First-principles data

r2SCAN+U+rVV10 run on Ni4CrCl10 (space group Pnnm) finished: largest atomic magnetic moment = 3.39 μ_B, Js = 0.00 T, FM stabilisation energy against the most favourable competing order = -54 meV per magnetic atom
DFT (r2SCAN) run on Cs2NaInF6 (space group Fm-3m) finished: modulus of elasticity in shear = 21.9 GPa, elastic modulus = 56 GPa
hybrid DFT (HSE06) run on KYTe2 (space group R-3m) finished: average volume per atom = 35.7 Å^3/atom
DFT (r2SCAN) run on (2 1 1)-oriented Nb2Si surface (space group I4/mcm) finished: surface formation energy = 2.53 J/m^2
r2SCAN+rVV10 run on Rb2NaGdCl6 (space group Fm-3m) (remark: the magnetic order is undecided) finished: net spin moment = 0.70 μB/atom
r2SCAN+rVV10 run on Hg2O (space group C2/c) finished: average volume per atom = 20.8 Å^3/atom
r2SCAN, of the electrons alone, at long wavelengths run on LiBF4 (space group Cmcm) finished: refractive index (RI) = 1.365, n_max − n_min = 0.002
r2SCAN+rVV10 run on Cr2CCl2 (space group R-3m) finished: largest atomic magnetic moment = 2.37 μ_B, Js = 0.00 T
HSE06 with spin-orbit coupling run on PbSnSeS (space group Pmn21) finished: difference between the direct and fundamental band gaps (HSE06+SOC) = 0.23 eV, spin–orbit lowering of the HSE06 gap Eg = 0.15 eV
DFT (r2SCAN) run on K2Ta2WO9 (space group P4mm) finished: E_form = -2.72 eV/atom
DFT-PBE run on Y2(CN2)3 (space group C2/m) finished: calculated bandgap energy = 2.45 eV
DFT (r2SCAN) run on zinc-blende GaAs finished: ρ_calc = 5.28 g/cm³, energy relative to competing phases = -454 meV per atom, energy of cohesion = 3.31 eV/atom [experiment: density 5.32 g/cm³ (cubic, 298 K), cohesive energy 156 kcal/mol, or 3.38 eV per atom]
DD-RSH-CAM run on NaCl-type LiH finished: calculated bandgap energy = 5.09 eV
DFT (r2SCAN) run on Tl4PbO3 (space group P3m1) finished: electron effective mass in the lightest direction = 0.14 m₀, heaviest principal electron mass = 0.36 m₀, electron effective mass for density of states calculations = 0.25 m₀, splitting between the lowest and next conduction bands at the conduction band minimum = 2.10 eV, smallest vertical gap to the next band up among states near the conduction band edge = 1.81 eV, energy separation between the CBM and the opposite-spin conduction band edge = 0.00 eV
DFT (r2SCAN) run on SrLaCuTiO6 (space group F-43m) finished: net spin moment = 0.00 μB/atom
r2SCAN+rVV10 run on Sr2OIF (space group Cmme) finished: ρ_calc = 4.63 g/cm³, energy relative to competing phases = 13 meV per atom, energy of cohesion = 4.92 eV/atom
DFT (r2SCAN) run on MoH (space group Fm-3m) finished: modulus of elasticity in shear = 147 GPa, elastic modulus = 372 GPa
DFT-PBE run on NiSn (space group P63/mmc) finished: energy relative to competing phases = -14 meV per atom
DFT (r2SCAN) run on TiO2(B) (space group C2/m) finished: average volume per atom = 11.9 Å^3/atom [experiment: TiO2 (P42/mnm): volume 10.39 Å³/atom (300 K, diffraction)]
DFT (r2SCAN) run on CdOsF6 (space group R-3) finished: ρ_calc = 6.09 g/cm³, energy relative to competing phases = 9 meV per atom, energy of cohesion = 3.90 eV/atom
r2SCAN+rVV10 run on LaCuZnAs2 (space group Cm) finished: bulk modulus = 82 GPa
DD-r2SCANH with spin-orbit coupling run on PbHgF3 (space group Cmce) finished: calculated bandgap energy = 4.00 eV
DFT (r2SCAN) run on SrTcO3 (space group Pnma) finished: ρ_calc = 6.27 g/cm³, energy relative to competing phases = -61 meV per atom, energy of cohesion = 5.74 eV/atom
hybrid DFT (HSE06) run on BaS2O7 (space group P-1) finished: calculated smallest valence-to-conduction band separation at the same k-point = 7.37 eV, ρ_calc = 3.04 g/cm³, energy relative to competing phases = -13 meV per atom
DFT (r2SCAN) run on KHg2 (space group Imma) finished: E_form = -0.30 eV/atom [experiment: formation enthalpy -20 kcal/mol (298 K)]
DFT (r2SCAN) run on CeRhTl5 (space group P4/mmm) finished: bulk modulus = 62 GPa
r2SCANh run on AlSi3P (space group Cc) finished: average volume per atom = 20.5 Å^3/atom
r2SCAN+rVV10 run on NiFeO3(OH) (space group Pc) finished: average volume per atom = 8.2 Å^3/atom
hybrid DFT (HSE06) run on Tl2ThCl6 (space group C2/c) finished: calculated bandgap energy = 4.85 eV
r2SCAN+rVV10 run on LiSr3Rh (space group P63/mmc) finished: E_form = -0.09 eV/atom
DFT (r2SCAN) run on Ba3LaCu3NiO8 (space group C2/c) finished: largest atomic magnetic moment = 1.53 μ_B, Js = 0.00 T, FM stabilisation energy against the most favourable competing order = -67 meV per magnetic atom
DFT-PBE run on In2ZrF6 (space group P42/m) finished: E_form = -2.83 eV/atom